DFT results

ordered Ta0.5Nb0.5W3 [P4/mmm]
functional: LDA
remark: doubtful: the k-mesh, or the interpolation on it, may be too coarse
density of states within about 0.2 eV of the Fermi level: 0.394 states/eV per atom

Na2MnS2 [Ibam]
functional: PET-OMat-S (machine-learned potential)
remark: not the ground state
volume: 22.1 Å³ per atom

Ba2 Os1 P2 [I4/mmm], under 4 GPa
functional: LDA
density of states within about 0.2 eV of the Fermi level: 0.492 states/eV per atom
spin polarisation near the Fermi level: -27.48 %
largest spin moment on one atom: 0.321 μB

AgPd3Au2Sn8 [Pm]
functional: PET-OMat-S (machine-learned potential)
volume: 23.2 Å³ per atom

V2Al [I4/mcm]
functional: SOGGA
energy of formation: 0.10 eV per atom

Ni4 S4 Sn1 [I-42m]
functional: PBEsol
remark: without LO-TO splitting
top optical phonon: 392 cm⁻¹

La1 Pt1 Ru1 Si2 [P4/nmm]
functional: PBEsol+DMFT
largest lasting moment of a d shell in the paramagnet: 0.048 μB
largest instantaneous moment of a d shell: 1.435 μB
mass enhancement of the quasiparticles: 1.036

antiperovskite Sc3InN [Pm-3m], at 4.5 GPa
functional: PBEsol
volume: 16.6 Å³ per atom
expt.: Sc3InN (Pm-3m) at ambient pressure: volume = 17.60 Å³/atom (diffraction)